First-principles data

Formula; Symmetry; Method; Volume [A^3/atom]; lab value
LiFeO2; R-3m; GGA-PBEsol; 7.9; -
hexagonal NaAgCO3; P6_3/mmc, No. 194; PBEsol+D3; 11.9; -
K2MoO4; C2/m; PET-OMAD-S (machine-learned potential); 18.0; volume = 18.21 Å³/atom (diffraction)
TiNbO4; I-4m2; GGA-PBE; 12.5; -
Li4GeSiS6; Cm; MACE-MPA-0 (machine-learned potential); 20.4; -
orthorhombic ordered W0.5Mo0.5Se0.5Te1.5; Imm2, No. 44; optB88-vdW; 26.0; -
monoclinic ordered PbTe0.125S0.125Se0.75; P2/m, No. 10; GFN1-xTB (tight binding); 26.1; -
Al3GaN2P2; Pm; GGA-PBEsol; 14.9; -
corundum-type In2O3; R-3c, No. 167; GGA-PBEsol; 12.8; volume = 12.61 Å³/atom (diffraction)
Nb2CSb MAX phase; P6_3/mmc, No. 194; PET-OMAD-S (machine-learned potential); 15.6; -
Ti2SiGe; C2/m; MACE-MPA-0 (machine-learned potential); 15.3; -
trigonal B3P2Sb; P3m1, No. 156; GGA-PBE; 13.9; -
orthorhombic VSnO4; Cmmm, No. 65; PET-OMat-S (machine-learned potential); 11.5; -
cubic ordered Na0.25Li0.75Cl; Pm-3m, No. 221; PET-OMat-S (machine-learned potential); 18.8; -
Zn4SnGeSi2O12; R3; rigid-ion Morse (force field); 9.9; -
ScNbC2; R-3m; PET-OMat-S (machine-learned potential); 11.9; -
tetragonal LiCuZr4Sb6; I-42m, No. 121; PET-OMAD-S (machine-learned potential); 21.7; -
lautite (CuAsS); Pnma; PET-OMAD-S (machine-learned potential); 18.9; volume = 19.35 Å³/atom (298 K, diffraction)
Pb4Te3Se; Pm-3m; rev-vdW-DF2; 33.4; -
B1 RbCl; -; SevenNet-0 (machine-learned potential); 37.8; volume = 35.63 Å³/atom (diffraction)
orthorhombic Mn2InB2; Cmmm, No. 65; PET-OMat-S (machine-learned potential); 10.6; -
rhombohedral ScCdInO4; R3m, No. 160; r2SCAN+D3(BJ); 13.6; -
monoclinic SnPbGe2Se4; Pm, No. 6; rVV10; 27.5; -
orthorhombic ordered BaTe0.5S2.5; Cmm2, No. 35; GGA-PBEsol; 24.7; -
hexagonal Y2In; P6_3/mmc, No. 194; GGA-PBEsol; 27.2; volume = 28.26 Å³/atom (diffraction)
rhombohedral Mg3AlSi8; R-3m, No. 166; r²SCAN; 18.7; -
cubic Ba2TiSnO6; Fm-3m, No. 225; rigid-ion Morse (force field); 13.4; -
NiCu5; C2/m; EAM (force field); 11.7; -
OsRuAl4; C2/m; PET-OMAD-S (machine-learned potential); 13.7; -
tetragonal NaAgAu2F8; I422, No. 97; PET-MAD-S 1.6 (machine-learned potential); 14.3; -
rhombohedral Ca2N; R-3m, No. 166; GGA-PBE; 23.7; volume = 24.02 Å³/atom (298 K, diffraction)
A15 Nb3Ga; -; r2SCAN+rVV10; 17.1; volume = 17.21 Å³/atom (diffraction)